DFT results

crystal	symmetry	case	functional	result	lab value
AlPt	R-3m, rhombohedral	lattice fixed to that of PtCu	DFT (r2SCAN)	theoretical energy gap 0.0 eV	unstrained AlPt (P213): band gap = 0 eV (a metal, no gap)
CSi	P3m1, trigonal	uniaxial strain ε = -1% along [1-100]	DFT (r2SCAN)	volume per atom 10 Å3/atom	unstrained CSi (24-layer polytype, R3m): volume = 10.37 Å³/atom (diffraction)
Cl6InRbZn	P312, trigonal	-	DFT (r2SCAN)	volume per atom 30 Å3/atom	-
BaTl2Se2O8	R-3m	-	LAK	hole conductivity effective mass (directional harmonic mean) 2.589 m_0	-